First-principles data

Within DFT (PBEsol), a sheet of Pd5AlI2 (+1.5% uniaxial strain in its plane, at right angles to a shortest lattice vector) is found to have a calculated electronic band gap of 0.00 eV.
Hf2TiSiO8 (I-4m2) (-2.4% uniaxial strain along [110]) was studied in DFT (PBEsol), where its calculated electronic band gap equals 3.80 eV.
GeSSe (Cc) (uniaxial ε_[001] = -3%, ε_⊥ = 0) was studied in PW91, where its calculated electronic band gap equals 1.87 eV.
ordered HfSn0.5Ge0.5O4 (Cmmm) ((001) in-plane biaxial strain of -0.5%) was studied in DFT (PBE), where its calculated electronic band gap equals 1.86 eV.
Pb2SbAsTe5 (P3m1) was studied in HSE06 hybrid DFT, where its calculated electronic band gap equals 0.49 eV.
Within DFT (PBEsol), wurtzite gallium phosphide (P6_3mc) is found to have a calculated electronic band gap of 1.29 eV. As measured, GaP (P63mc) has a band gap of 2.19 eV (nanostructure, film, 10 K, photoluminescence excitation).
Ni5AuZn6 (Pmmm) (+2% biaxial strain in the (100) plane) was studied in DFT (PBEsol), where its calculated electronic band gap equals 0.00 eV.
Within HSE06@PBE, CsLuSeTe (Pmm2) is found to have a calculated electronic band gap of 2.25 eV.
wurtz-stannite Li2CdSnS4 was studied in DFT (PBEsol), where its calculated electronic band gap equals 1.94 eV. In experiments on it, the band gap is 3.26 eV (powder, diffuse reflectance).
NbTa2ReSe8 (P3m1) was studied in rev-vdW-DF2, where its calculated electronic band gap equals 0.00 eV.
zinc-blende aluminum phosphide (F-43m) (uniaxial ε_[001] = +3%, ε_⊥ = 0) was studied in GW (G₀W₀@PBE), where its calculated electronic band gap equals 2.31 eV. When unstrained AlP (F-43m) is measured, the band gap is 2.45 eV (300 K, indirect absorption edge).
Within DFT-LDA, ordered AlTe0.25Se0.375S0.375 (Cm) ((100) in-plane biaxial strain of -1.5%) is found to have a calculated electronic band gap of 1.03 eV.
Mo4Te3S5 (Cm) (-1% biaxial strain in the (100) plane) was studied in HSE06@PBE, where its calculated electronic band gap equals 0.89 eV.
Within DFT (PBE), AgCd (P-6m2) is found to have a calculated electronic band gap of 0.00 eV. As measured, AgCd (Pm-3m) has a band gap of 0 eV (metallic, no gap).
cubic perovskite calcium stannate was studied in DFT (PBE) (remark: doubtful), where its calculated electronic band gap equals 1.35 eV. Experimentally, CaSnO3 (Pnma) has an optical gap of 4.44 eV (at an unstated temperature).
rutile GeO2 (P42/mnm) was studied in PBEsol+D3(BJ), where its calculated electronic band gap equals 1.58 eV. As measured, GeO2 (P42/mnm) has a band gap of 4.6 eV (rutile, single crystal, spectroscopic ellipsometry).
Within GW (G₀W₀@PBE), lanthanum yttrium oxide (P3m1) is found to have a calculated electronic band gap of 5.69 eV.
Within AM05, Sr2ZrNbO6 (P4/mmm) (input structure in space group P4/mmm) is found to have a calculated electronic band gap of 0.00 eV.
B2AlSb3 (I-4m2) was studied in DFT (PBEsol), where its calculated electronic band gap equals 0.18 eV.
Within DFT (PBEsol), stannite-type Cu2ZnGeTe4 (uniaxial ε_[001] = +3%, ε_⊥ = 0) is found to have a calculated electronic band gap of 0.00 eV.
Cr2GaAs (P2_1) (strained +2.25% in shear between [100] and [010]) was studied in DFT (PBEsol), where its calculated electronic band gap equals 0.00 eV.
Within r2SCAN meta-GGA, ZrTiO4 (I-4m2) (-3% biaxial strain in the (001) plane) is found to have a calculated electronic band gap of 2.95 eV. In the lab, unstrained ZrTiO4 (alloy, Pbcn) shows a band gap of 3.65 eV (diffuse reflectance at room temperature).
β-magnesium chloride ((0001) in-plane biaxial strain of +0.5%) was studied in DFT (PBEsol), where its calculated electronic band gap equals 5.32 eV. Measurements on unstrained MgCl2 (R-3m) find a band gap of 9.2 eV.
BaPbTi2O6 (P4/mmm) was studied in DFT (PBE), where its calculated electronic band gap equals 1.92 eV.
Within r2SCAN+D3(BJ), hexagonal BaBr2 (P-62m) is found to have a calculated electronic band gap of 4.32 eV.
Within DFT (PBE), ordered ZnSe0.2Te0.8 (Imm2) ((001) in-plane biaxial strain of +0.75%) is found to have a calculated electronic band gap of 1.02 eV.
Within HSE06@PBE, a nanosheet of GeAsSe (uniaxial ΔL/L_0 = +2% along the in-plane direction orthogonal to a shortest lattice vector) is found to have a calculated electronic band gap of 2.50 eV.
Within r2SCAN meta-GGA, Ni3In2S2 shandite (+1.5% [0001] uniaxial strain) is found to have a calculated electronic band gap of 0.00 eV.
Within PBEsol+D3, a nanosheet of sodium tetrachlorobismuthate (in-plane ε_xx = ε_yy = +4%) is found to have a calculated electronic band gap of 2.61 eV.
K2HfMoS6 (P4/mmm) (pressure: 6 GPa) was studied in DFT-LDA, where its calculated electronic band gap equals 0.00 eV.
ordered CuIn0.5Ga0.5O2 (P-3m1) was studied in PBE0, where its calculated electronic band gap equals 2.47 eV.
LuGa2AlO6 (R3) was studied in DFT (PBE), where its calculated electronic band gap equals 3.24 eV.